| compound | space group | functional | volume [Å³/atom] | lab value |
|---|---|---|---|---|
| Sc6AsS3 | P21/m | r²SCAN | 19.7 | - |
| monoclinic CaSb2F8 | No. 12 | r2SCAN+rVV10 | 15.5 | - |
| Bi2Te3-type In2Te3 | - | rev-vdW-DF2 | 30.8 | In2Te3 (F-43m): volume 35.18 Å³/atom (diffraction) |
| rhombohedral Ga7Rh8TiF48 | No. 148 | r2SCAN0 | 11.6 | - |
| monoclinic V12O29 | No. 12 | r2SCAN+U | 12.2 | - |
| tetragonal HfTaN2 | No. 123 | r2SCAN+rVV10 | 11.0 | - |
| orthorhombic FeCo3Ge | No. 63 | r²SCAN | 11.4 | - |
| NiGa7(BF4)8 | P1 | r²SCAN | 14.7 | - |
| cubic In3AlP4 | No. 215 | HSE | 24.3 | - |
| Pr3BiO6 | R-3 | HSE | 17.6 | - |
| hexagonal Li32Ta31NbO64 | No. 187 | r²SCAN | 9.5 | - |
| Hf6NiBi2 | P-62m | r²SCAN | 21.3 | - |
| InCrCl6 | C2 | r2SCAN+rVV10 | 24.3 | - |
| BiNiO3 | P21/c | r²SCAN | 11.2 | - |
| Nb2Pt | P42/mnm | r²SCAN | 17.0 | - |
| orthorhombic CaRuO4 | No. 63 | r²SCAN | 12.8 | - |